Simulation summary

MoSi2-type AlCr2, +2% [110] uniaxial strain, lateral dimensions fixed by DFT-PBEsol (remark: without LO-TO splitting) → ω_max(Γ) 388 1/cm
α-Fe by DFT-PBE → C12 150.6 GPa, C44 105.8 GPa, maximum site-projected spin moment 2.206 μ_B [expt.: C12 = 141 GPa (α, bcc, single crystal, 298 K), C44 = 112 GPa (α, single crystal, 293 K, ultrasonic), ordered moment = 2.2 μB (for Fe, polarized neutron diffraction)]
NiPt3Ti4Si8 (space group Pm) by PET-OMat-S (machine-learned potential) → lowest optical-branch frequency at the BZ center (negative for an imaginary mode) 57.76 1/cm
Mn3La4O12 (space group R-3) by PBE+U → cell length a 5.492 Å, unit-cell edge length c 26.26 Å
GaCuMg4O6 (space group P2/m), at 2 GPa by mBJ → effective mass of electrons 0.53 m0
21R-SiC by GFN1-xTB (tight binding) → E − E(P63mc) -9.05 meV/atom
V2BiTaLi4O12 (space group R3), (0001) in-plane biaxial strain of +2.4%, no out-of-plane cell relaxation by r2SCANh (remark: doubtful: it includes the strain energy of another functional's geometry) → ΔE vs. the undeformed cell 11.11 meV/atom
LuFeO3 (space group P63cm), -2.4% uniaxial strain along [0001], other dimensions held by DFT-PBE (remark: doubtful) → density of states within about 0.4 eV of the Fermi energy 0.537 states/eV per atom, spin polarisation near the Fermi level -16.07 %
AgSbSn2O6 (space group R3) by optB88-vdW (remark: doubtful: it relaxed to a cell whose proportions differ from the given one's by over 8%) → harmonic average of the effective mass of holes over crystal directions 3.457 m0
GeO2 (space group I41/amd) by PW91 → atomic volume 10.9 Å3/atom [expt.: GeO2 (P42/mnm): volume = 9.26 Å³/atom (diffraction)]
Ni2PdPtFe4 (space group Pmm2), (100) plane strained biaxially by -3% by PET-OMat-S (machine-learned potential) → ΔE vs. the undeformed cell 6.773 meV/atom, direction-averaged in-plane stress σ_ip (positive for tension) -0.417 GPa
γ-MoC (space group P-6m2) by AM05 → computed VBM–CBM gap 0.00 eV [expt.: MoC (phase not stated): band gap = 0 eV (a metal, no gap)]
Ga3NPAs (space group P3m1) by LDA (VWN) → density of states within about 0.2 eV of the Fermi energy 0.083 states/eV per atom
GdCuSb2 (space group P4/nmm), -1.5% biaxial strain in the (100) plane, other dimensions held by DFT-PBE → magnetic moment 1.72 μB per atom
MgCdTe2 (space group P4/mmm), -0.5% uniaxial strain along [001] by revPBE → density of states within about 0.2 eV of the Fermi energy 0.222 states/eV per atom, Fermi velocity averaged over the Fermi surface 4.328 10⁵ m/s
Mo4WZrN6 (space group P3m1), [1-100] axis strained uniaxially by -1.5% by CHGNet 0.3.0 (machine-learned potential) → atomic volume 10.5 Å3/atom